Y2Cu3Al in Cm was studied in r2SCAN meta-GGA, where its ρ(300 K) equals 54 μΩ cm.
Within r2SCAN meta-GGA, Y4NS3 in No. 65 is found to have a ρ(300 K) of 39 μΩ cm.
TiNbP2 in No. 164 was studied in r2SCAN meta-GGA, where its ρ(300 K) equals 37 μΩ cm.
Y3Ru2Cu in No. 123 was studied in GGA-PBEsol, where its ρ(300 K) equals 13 μΩ cm.
Within r2SCAN meta-GGA, LuPd2Ge2 in No. 139 is found to have a ρ(300 K) of 24 μΩ cm.
HfRhP in No. 189 was studied in GGA-PBEsol (remark: doubtful), where its ρ(300 K) equals 131 μΩ cm.
BaNi2As2 in No. 12 was studied in GGA-PBEsol, where its ρ(300 K) equals 45 μΩ cm. In experiments on BaNi2As2 (I4/mmm), the resistivity is 50 μΩ cm (single crystal, in the basal plane, 300 K, dc resistivity).
ZrSe in Cmcm was studied in GGA-PBEsol, where its ρ(300 K) equals 28 μΩ cm.
Within GGA-PBEsol, Ru2GaAl in No. 225 (lattice fixed to that of Co2GaAl) is found to have a ρ(300 K) of 5 μΩ cm.
Within r2SCAN meta-GGA, Rh3Zn in No. 194 (lattice fixed to that of Cu3Zn) is found to have a ρ(300 K) of 18 μΩ cm.
Within r2SCAN meta-GGA, V3Zn in P4/mmm is found to have a ρ(300 K) of 42 μΩ cm.
Within GGA-PBEsol, Zr4TiCu in No. 123 (remark: doubtful) is found to have a ρ(300 K) of 120 μΩ cm.
Within r2SCAN meta-GGA, MoRh in P4/mmm is found to have a ρ(300 K) of 7 μΩ cm.
AlZrSiN in P63mc (on the lattice of AlTiSiN) was studied in r2SCAN meta-GGA, where its ρ(300 K) equals 47 μΩ cm.
LaScPt2Ga2 in P-3m1 was studied in GGA-PBEsol, where its ρ(300 K) equals 36 μΩ cm.
Ba2Cu3P in No. 25 (lattice fixed to that of Ba2Pd3P) was studied in GGA-PBEsol, where its ρ(300 K) equals 37 μΩ cm.
W2PtAg in No. 38 was studied in r2SCAN meta-GGA, where its ρ(300 K) equals 90 μΩ cm.
Within r2SCAN meta-GGA, TiTaNbRh in No. 216 (remark: doubtful: two programs disagree under PBEsol) is found to have a ρ(300 K) of 27 μΩ cm.
Within r2SCAN meta-GGA, Sc2Al in No. 139 is found to have a ρ(300 K) of 39 μΩ cm.
YTiRuAg in P4mm (on the lattice of YScRuAg) was studied in r2SCAN meta-GGA, where its ρ(300 K) equals 50 μΩ cm.
Within GGA-PBEsol, Ta2TiW5 in No. 25 is found to have a ρ(300 K) of 61 μΩ cm.
IrCuIn4 in No. 123 was studied in GGA-PBEsol, where its ρ(300 K) equals 10 μΩ cm.
Within r2SCAN meta-GGA, Ru2Ni in No. 164 ((0001) plane strained biaxially by +2.4%) is found to have a ρ(300 K) of 23 μΩ cm.
Y2AgCu3 in No. 99 was studied in GGA-PBEsol, where its ρ(300 K) equals 18 μΩ cm.
TaWMo2N4 in No. 164 (P = 12 GPa) was studied in r2SCAN meta-GGA, where its ρ(300 K) equals 14 μΩ cm.
MgIr2In in No. 123 was studied in r2SCAN meta-GGA, where its ρ(300 K) equals 3 μΩ cm.
VW in No. 227 was studied in r2SCAN meta-GGA, where its ρ(300 K) equals 9 μΩ cm.
Y2RuMg in No. 123 was studied in GGA-PBEsol, where its ρ(300 K) equals 25 μΩ cm.
InMg5 in P4/mmm was studied in GGA-PBEsol, where its ρ(300 K) equals 5 μΩ cm.
SrLaSi4 in No. 119 was studied in r2SCAN meta-GGA, where its ρ(300 K) equals 28 μΩ cm.
Within GGA-PBEsol, Ta4ON in No. 119 (lattice fixed to that of Ta4CN) is found to have a ρ(300 K) of 30 μΩ cm.
Zr2Cu2GeSiAs2 in P-4m2 was studied in GGA-PBEsol, where its ρ(300 K) equals 18 μΩ cm.